DFT results

GLLB-SC gives cubic In3GaP4 [#215] (-3% biaxial strain in the (001) plane) a calculated Eg (direct) of 1.761 eV. As measured, In0.75Ga0.25P (P63mc) has a band gap of 1.6 eV (nanostructure, 10 K, photoluminescence assigned to band-to-band emission). HSE06@PBE predicts that trigonal MgSnZn4O6 [#156] has a calculated Eg (direct) of 1.324 eV. PBE gives ilmenite-type lithium metaniobate [#148] a calculated Eg (direct) of 3.951 eV. In experiments on LiNbO3 (R3c), the smallest direct gap is 3.9 eV (single crystal, 298 K, direct transition). PBE0 gives wurtzite boron monophosphide (+0.5% biaxial strain in the (0001) plane) a calculated Eg (direct) of 4.353 eV. In experiments on BP (F-43m), the smallest direct gap is 4.25 eV (film, photo- and electroreflectance). PBEsol predicts that monoclinic GaAl3Sb2As2 [#6] (+2% uniaxial strain along [010], other dimensions held) has a calculated Eg (direct) of 0.257 eV. PBEsol gives CaPbTi2O6 [P4/mmm] a calculated Eg (direct) of 2.005 eV. GW (G₀W₀@LDA) gives trigonal Sc2InN3 [#164] a calculated Eg (direct) of 3.340 eV. LDA gives rhombohedral Cs4TlNbBr12 [#166] a calculated Eg (direct) of 0.630 eV. HSE06 predicts that Hf2ZrTiO8 [I-4] (-1.2% biaxial strain in the (100) plane) has a calculated Eg (direct) of 5.290 eV. HSE06@PBE predicts that monoclinic Ga5AlP6 [#6] (+1.5% biaxial strain in the (001) plane) has a calculated Eg (direct) of 2.171 eV. vdW-DF predicts that trigonal CdZnSSe [#156] has a calculated Eg (direct) of 0.754 eV. As measured, Cd0.5Zn0.5S0.5Se0.5 (wurtzite, P63mc) has a band gap of 2.43 eV (film, 300 K, optical transmission). HSE06@PBE predicts that rhombohedral AgAu3O2 [#166] (-0.75% biaxial strain in the (0001) plane) has a calculated Eg (direct) of 1.943 eV.